Calculated properties

- HgCl (Pm$\bar{3}$m): rev-vdW-DF2 density of states within about 0.2 eV of the Fermi level 0.864 states/eV per atom, mean Fermi velocity 3.966 10⁵ m/s, energy relative to the I4/mmm structure 395.2 meV/atom
- TaRuIrCo (Pmmm): PBE longest distance from Co to its first shell of neighbours 2.720 Å
- Hf3Zr2TiN6 (Cm), -1% uniaxial strain along [100]: PBE volume 11.5 Å³/atom
- HgZn5Se6 (Pm): PBEsol volume 23.4 Å³/atom
- IrNiSi2 (Pmn21): r2SCAN+rVV10 density of states within about 0.2 eV of the Fermi level 0.156 states/eV per atom
- GeSe$_2$ (P4$_2$/nmc): PBE+D3(BJ) (remark: doubtful) lattice constant c 10.98 Å
- MgHfTiO$_5$ (Amm2): SevenNet-0 (machine-learned potential) shear modulus (Hill average) 59.35 GPa, Young's modulus (Hill average) 157.1 GPa, Poisson's ratio (Hill average) 0.324, longitudinal speed of sound in a polycrystal 6.469 km/s, transverse speed of sound in a polycrystal 3.303 km/s, elastic Debye temperature 473.3 K
- HfZrSi$_2$O$_8$ (Pm): SevenNet-l3i5 (machine-learned potential) volume 11.0 Å³/atom
- Fe$_3$Co$_2$Ni (P$\bar{3}$m1): PBE magnetic moment 2.03 μB/atom
- MoSiC2 (P3m1): PET-MAD-S 1.6 (machine-learned potential) shear modulus (Hill average) 82.02 GPa, Young's modulus (Hill average) 218.6 GPa, elastic constant C11 369.9 GPa, elastic constant C12 126.9 GPa, elastic constant C13 118.0 GPa, elastic constant C33 507.9 GPa
- KYTiO$_4$ (P4/nmm), at the lattice parameters of KLaTiO$_4$: PBEsol mean distance to the nearest neighbour 2.062 Å, mean distance from the Y site to its 9 nearest neighbours 2.522 Å
- MgPb$_3$Se$_2$Te$_2$ (P3m1): LDA hole mass (harmonic mean over directions) 0.787 m_e
- Al4InN5 (Immm): PBEsol volume 9.2 Å³/atom
- Sn$_2$Si$_5$Ge$_7$ (Imm2), Imm2 site ordering, fraction of unlike pairs = 43%: PBEsol energy relative to the Imm2 order with 29% unlike pairs 0.624 meV/atom
- InGaS$_2$, isolated sheet: PBE (remark: doubtful) electron affinity 4.41 eV
- TaNbCo3Ga (P-6m2): LDA (remark: doubtful: it includes the strain energy of another functional's geometry) formation energy -0.29 eV/atom
- thiogallate-type CdAl$_2$S$_4$, (110) in-plane biaxial strain of +2.4%, no out-of-plane cell relaxation: r2SCAN mean distance to the nearest neighbour 2.312 Å, shortest distance from Al to its first shell of neighbours 2.267 Å, longest distance from Al to its first shell of neighbours 2.281 Å
- InCuS (Pma2): r2SCAN density of states within about 0.4 eV of the Fermi level 0.178 states/eV per atom
- Fe$_3$Ni$_2$ (C2/m), +2.4% biaxial strain parallel to (100): PBEsol lattice constant a 11.31 Å, lattice constant b 4.068 Å, lattice constant c 2.481 Å, density 8.508 g/cm³
- ZnSiO3 (R32), +2.4% uniaxial strain along [0001]: LDA volume 8.8 Å³/atom [expt.: unstrained ZnSiO3 (C2/c): volume 11.05 Å³/atom (diffraction)]
- 4H-ZnS: PBEsol volume 19.2 Å³/atom [expt.: volume 19.81 Å³/atom (4-layer polytype, diffraction)]
- Pb$_2$BiVO$_6$ (P4/mmm), under 3 GPa: r2SCAN (remark: not the ground state; doubtful) density of states at the Fermi level 0.076 states/eV per atom
- Ca2ScNbO6 (I4/m): revPBE (remark: doubtful) hole mass (harmonic mean over directions) 0.838 m_e
- BaSrTi$_2$O$_6$ (P4/mmm), under 3 GPa: PBE volume 12.4 Å³/atom
- Sr$_2$HfFeO$_6$ (Fm$\bar{3}$m), +1.6% biaxial strain parallel to (001): TPSS density of states within about 0.2 eV of the Fermi level 0.325 states/eV per atom, spin polarisation near the Fermi level -100 %, largest spin moment on one atom 1.686 μB
- ZrTi7N8 (C2/m), -0.5% biaxial strain in the (001) plane: GFN1-xTB (tight binding) volume 9.1 Å³/atom
- WSTe (P$\bar{6}$m2), +2.4% biaxial strain parallel to (0001): PBE+D3(BJ) (remark: without LO-TO splitting) highest zone-center phonon 388 cm-1
- 2H-WSe$_2$ (P6$_3$/mmc): PBE+D3(BJ) volume 19.9 Å³/atom [expt.: volume 20.15 Å³/atom (diffraction)]
- cinnabar HgTe, +2.25% biaxial strain parallel to (0001): r2SCAN volume 33.9 Å³/atom [expt.: unstrained HgTe (F-43m): volume 33.50 Å³/atom (diffraction)]
- TaRuRhCo (Pmmm): PBEsol density of states within about 0.2 eV of the Fermi level 0.908 states/eV per atom, mean Fermi velocity 3.834 10⁵ m/s
- TaCu (P-6m2): PET-OMat-S (machine-learned potential) volume 15.5 Å³/atom
- ZrSnSe$_4$, isolated sheet, biaxial in-plane strain ε = -0.75%: r2SCAN mean distance to the nearest neighbour 2.688 Å, height between the outermost atoms 3.173 Å, shortest distance from Zr to its first shell of neighbours 2.687 Å, longest distance from Zr to its first shell of neighbours 2.744 Å